DFT results

rock-salt calcium monotelluride (#225) / LDA / volume 30 Å³/atom; vs measured: volume = 31.93 Å³/atom (diffraction)
Si$_{3}$Sb$_{4}$ (#227) / PBEsol / density 5.267 g/cm³ / mean distance to the nearest neighbour 2.632 Å / lattice constant a 11.29 Å / shortest distance from Si to another atom 2.587 Å
Na4TeO5 (P-1), at 16 GPa / PBE / volume 11 Å³/atom; vs measured: Na4TeO5 (P-1) at ambient pressure: volume = 11.88 Å³/atom (diffraction)
BeZn$_{3}$Te$_{4}$ (#160) / PBEsol / density 5.607 g/cm³ / mean distance to the nearest neighbour 2.551 Å / lattice constant a 4.214 Å / lattice constant c 41.35 Å / mean distance from the Te site to its 4 nearest neighbours 2.583 Å
SnGeO4 (I41/a) / PBE / energy of formation -1.5 eV/atom
HfZrC$_{2}$ (#123), -1.2% uniaxial deformation along [001] / PBEsol / lowest optical phonon at the zone centre (negative if imaginary) 190.0 cm⁻¹
Zn3InScO6 (R3m), +3% uniaxial strain along [11-20] / r²SCAN / lattice constant a 3.372 Å / lattice constant c 41.41 Å / density 5.396 g/cm³ / mean distance to the nearest neighbour 1.992 Å / shortest distance from Zn to its first shell of neighbours 1.935 Å / longest distance from Zn to its first shell of neighbours 2.060 Å
α-GeSe (Pnma), -2% biaxial strain in the (100) plane / LDA / volume 21 Å³/atom; vs measured: unstrained GeSe (Pnma): volume = 22.91 Å³/atom (diffraction)
Sb$_{2}$Te$_{3}$ (diantimony tritelluride), atomically thin sheet / LDA / lowest optical phonon at the zone centre (negative if imaginary) 49.98 cm⁻¹
RuWNiAl (#216) / r²SCAN / density of states within about 0.2 eV of the Fermi level 0.694 states/eV per atom / mean Fermi velocity 3.172 10⁵ m/s
tetragonal barium metatitanate / PBEsol / energy of formation -3.2 eV/atom; vs measured: formation enthalpy = -1660 kJ/mol (298 K, Barin's thermochemical tables)
GaAl$_{3}$As$_{3}$Sb (#46) / PBE (remark: doubtful: the result may have an error that comes from the set-up or the analysis) / mean electron mass 0.11 m_e
Na$_{2}$La$_{2}$Ti$_{3}$O$_{10}$ (#139), P = 2 GPa / PBEsol / mean electron mass 0.58 m_e
ReMo$_{3}$Se$_{8}$ (#44) / r2SCAN+rVV10 / density 7.402 g/cm³ / mean distance to the nearest neighbour 2.519 Å / lattice constant a 3.291 Å / lattice constant b 26.25 Å / lattice constant c 5.745 Å / mean distance from the Re site to its 6 nearest neighbours 2.517 Å
Pb$_{3}$SnTi$_{2}$O$_{9}$ (#65) / r²SCAN / longest distance from Sn to its first shell of neighbours 2.058 Å
Cs$_{2}$SnPbI$_{6}$ (#123) / PBEsol / volume 48 Å³/atom
CoBi2SnO6 (R3) / SevenNet-0 (machine-learned potential) / volume 14 Å³/atom
HfC (hafnium(IV) carbide) (#187) / LDA (remark: doubtful: it includes the strain energy of another functional's geometry) / energy of formation -0.3 eV/atom; vs measured: HfC (NaCl type, Fm-3m): formation enthalpy = -219 kJ/mol, or -1.13 eV/atom
Ir$_{3}$NiGe$_{2}$Si$_{2}$ (#6) / PET-OMat-S (machine-learned potential) (remark: without LO-TO splitting) / top optical phonon 420 cm-1
MgZnO$_{2}$ (#160), +2% (10$\bar{1}$0) biaxial strain / PBE / static permittivity 8
MgMn$_{2}$O$_{4}$ (magnesium manganese(III) oxide) (#70) / PBE / volume 11 Å³/atom; vs measured: MgMn2O4 (I41/amd): volume = 10.88 Å³/atom (diffraction)
Y$_{2}$HfGeO$_{7}$ (#8), +0.8% uniaxial deformation along [010] / SevenNet-0 (machine-learned potential) / energy relative to the unstrained cell 0.180 meV/atom / uniaxial stress, positive in tension 0.469 GPa
MnCoPd (#156) / r²SCAN / net moment 2.1 μB/atom
RbYOSe (#25) / PBEsol / volume 30 Å³/atom
Pb2HfNbO6 (P4/mmm, #123), [001] axis strained uniaxially by +0.5% / MACE-MPA-0 (machine-learned potential) / energy relative to the unstrained cell 0.240 meV/atom / uniaxial stress, positive in tension 1.091 GPa
Al2AsN (P4/mmm), -3% uniaxial strain along [100] / PBE+D3(BJ) / density of states within about 0.2 eV of the Fermi level 0.151 states/eV per atom / mean Fermi velocity 4.750 10⁵ m/s / energy relative to the unstrained cell 7.138 meV/atom / uniaxial stress, positive in tension -6.357 GPa
VAsBr (#65) / HSE03 / net moment 0.1 μB/atom
InAsO$_{4}$ (indium orthoarsenate) (#152), (0001) in-plane biaxial strain of +2.4%, no out-of-plane cell relaxation / CHGNet 0.3.0+D3(BJ) (machine-learned potential) / energy relative to the unstrained cell 2.553 meV/atom / mean in-plane stress, positive in tension 0.801 GPa
Hf$_{3}$TiS$_{8}$, atomically thin sheet, -1% in-plane biaxial strain / PBE / theoretical smallest direct gap 0.481 eV
GeBi$_{2}$S$_{2}$Te$_{2}$ (#160) / PET-OMAD-S (machine-learned potential) (remark: doubtful: it includes the strain energy of another functional's geometry) / energy of formation -0.2 eV/atom
gamma-aluminum trihydride, +2% [100] uniaxial strain, lateral dimensions fixed / vdW-DF / energy relative to the unstrained cell 1.094 meV/atom / uniaxial stress, positive in tension 1.698 GPa
cubic potassium cadmium trifluoride (#221), P = 12 GPa / LDA (remark: doubtful) / hole mass (harmonic mean over directions) 0.845 m_e